formula; symmetry; case; theory; remark; result; expt.
CHfNW; P3m1; -; r²SCAN; -; minimum optical phonon frequency ω_min at the Γ point (imaginary modes negative) 118.6 cm-1; -
CdTe (cadmium telluride); -; -2% isotropic strain within the (001) plane; Stillinger-Weber (force field); without LO-TO splitting; highest-frequency Γ mode without LO–TO splitting 173 cm-1; unstrained CdTe (F-43m): highest zone-centre phonon 141 cm⁻¹ (Raman scattering)
NRuTa; P4/nmm; -; PET-OMAD-S (machine-learned potential); -; "Voigt–Reuss–Hill shear modulus 154.2 GPa; Hill-averaged Young's modulus 395.4 GPa; C11 511.2 GPa; C12 274.3 GPa; C13 190.9 GPa; C33 420.4 GPa"; -
full-Heusler Ni₂SnTi; -; -; revTPSS; -; average volume per atom 14 Å³ per atom; volume 14.11 Å³/atom (diffraction)
AlB2-type scandium diboride; -; +1.6% isotropic strain within the (101̄0) plane; CHGNet 0.3.0 (machine-learned potential); -; average volume per atom 10 Å³ per atom; unstrained ScB2 (P6/mmm): volume 10.08 Å³/atom (diffraction)
rock-salt cadmium sulfide; -; -; GW (G0W0 from PBE); -; theoretical VBM–CBM gap 0.9 eV; CdS (wurtzite, P63mc): band gap 2.45 eV (direct)
Al₂BInN₄; P4̄2m; +1% axial strain in the [001] direction; GGA-PBEsol; -; average volume per atom 10 Å³ per atom; -
BN (boron nitride); F4̄3m; +1.5% isotropic strain within the (001) plane; GGA-PBEsol; -; theoretical VBM–CBM gap 3.9 eV; unstrained BN (zincblende, F-43m): band gap 6.4 eV (300 K)